## Al4TeSSe2, sheet
HSE06@PBE results
calculated band gap: 2.17 eV

## ordered BaTi$_{0.5}$Zr$_{0.5}$O$_{3}$ (P4/mmm)
HSE03 results
calculated band gap: 2.93 eV
experimental value: BaTi0.5Zr0.5O3 (alloy, Pm-3m): band gap = 3.3 eV (diffuse reflectance)

## InSbI$_{6}$ (R3)
HSE06@PBE results
calculated band gap: 1.98 eV

## YFe3GaBi (P-6m2)
WC results
remark: not the ground state
calculated band gap: 0.00 eV

## InAgSi$_{2}$O$_{6}$ (I$\bar{4}$2m)
LDA+U results
remark: doubtful: the gap is so narrow that the bands may be crossed or inverted
calculated band gap: 0.14 eV

## ordered AlP$_{0.25}$As$_{0.5}$Sb$_{0.25}$ (Pm), under biaxial strain of -2.25% in the (010) plane
GW (G₀W₀@PBEsol) results
calculated band gap: 1.44 eV

## LaYAl$_{2}$O$_{6}$ (I$\bar{4}$2m), under biaxial strain of -1.5% in the (001) plane
DFT-PBE results
calculated band gap: 3.53 eV

## ordered Hf$_{0.5}$Zr$_{0.5}$Ge$_{0.5}$Sn$_{0.5}$O$_{4}$ (I$\bar{4}$)
DFT (LDA) results
calculated band gap: 3.17 eV

## ordered LiTa$_{0.5}$Nb$_{0.5}$O$_{3}$ (R3), under biaxial strain of -2% in the (0001) plane
DFT-PBE results
calculated band gap: 3.59 eV

## MgAgN (Pnma), -1.6% axial strain in the [100] direction
DFT-PBE results
calculated band gap: 0.00 eV

## ScGe$_{2}$SbTe$_{5}$ (P3m1)
DFT-HSE06 results
calculated band gap: 0.64 eV

## GeSi$_{5}$ (I$\bar{4}$m2)
PBE0@PBE results
calculated band gap: 1.67 eV

## Ta$_{2}$O$_{5}$ (C2/m)
LAK results
calculated band gap: 3.83 eV
experimental value: Ta2O5 (Amm2): band gap = 4.0 eV (powder, diffuse reflectance)

## SrGe$_{6}$N$_{8}$ (Imm2)
DFT-r2SCAN results
calculated band gap: 3.40 eV

## PtNiSi2 (Pmc21), at 10 GPa
DFT-PBEsol results
calculated band gap: 0.00 eV

## SnSi2O6 (C222), +2.4% uniaxial strain along [010]
HSE06@PBE results
calculated band gap: 5.10 eV